| crystal | symmetry | system | method | remark | net moment [μB per atom] | measured |
|---|---|---|---|---|---|---|
| Ti4Fe5Ga | P4/mmm | (101) facet, 8.6 Å thick film | r²SCAN | doubtful | 0.56 | - |
| NiWO4 | P21/c | - | BEEF-vdW | - | 0.33 | - |
| Fe2Pt2Ni5 | C2/m | (100) facet, 12.0 Å thick film | HSE06 | - | 1.30 | - |
| Co2Pt | I4/mmm | (110) facet, 7.4 Å thick film | r²SCAN | - | 1.47 | - |
| Rb2CuCl2Br2 | Cmce | (001) facet, 7.1 Å thick film | r²SCAN | - | 0.14 | - |
| EuZnSbF | - | thin (100)-oriented layer, thickness ~8 Å, Bi replacing the outermost Sb atoms | HSEsol | - | 1.75 | - |
| NbMoHfTiO8 | P2 | - | LDA | - | 0.22 | - |
| CrZn4 | - | (110) film, about 13 Å thick ({210} on the underlying cubic axes) | r²SCAN | - | 0.73 | - |
| CoNi3Cu2 | Pmn21 | (100) facet, 6.2 Å thick film | r²SCAN | - | 0.66 | - |
| CrMnRuSb | F-43m | (110) facet, 4.3 Å thick film | HSE06 | - | 2.03 | - |
| Mn2AlSi | P4/mmm | - | PBEsol | - | 0.63 | - |
| NiCuF6 | R-3 | (11-20) surface, 12.2 Å film | PBEsol | - | 0.22 | - |
| BaSrCuSi2O7 | P21 | - | HSE06 | - | 0.08 | - |
| gadolinium oxide | C2/m | - | ωB97X | - | 2.80 | - |
| Cs2AuMnBr6 | I4/mmm | (100) surface, 7.7 Å film | r²SCAN | - | 0.40 | - |
| NdIrSi3 | I4mm | (100) surface, 4.2 Å film | PBEsol+SOC | - | 0.69 | - |
| CrRh4 | - | thin (110)-oriented layer, slab thickness ca. 13 Å, Miller indices {210} referred to the underlying cubic lattice | r²SCAN | doubtful | 0.21 | - |
| Hg2CuTi-type Mn2CoGa | - | - | r²SCAN | doubtful: the run may have ended in a false, metastable or unconverged electronic or spin state | 2.00 | saturation moment per atom = 0.525 μB (5 K, magnetometry) |
| Fe2PtAl3 | P4/mmm | (110) facet, 8.2 Å thick film | PBEsol | - | 0.37 | - |
| TiMnRh2 | P4/mmm | - | LDA | - | 1.19 | - |
| europium dicarbide | I4/mmm | (100) facet, 3.8 Å thick film | r²SCAN | - | 2.33 | - |
| Mn6Fe6CoNi2 | Cm | - | PBEsol | doubtful | 0.10 | - |
| MgMnBi2S4Cl2 | C2/m | (010) surface, 7.7 Å film | PBEsol | not the ground state | 0.50 | - |
| V4N3 | - | thin (100)-oriented layer, thickness ~8 Å, Fe replacing the outermost V atoms | r²SCAN | doubtful | 0.87 | - |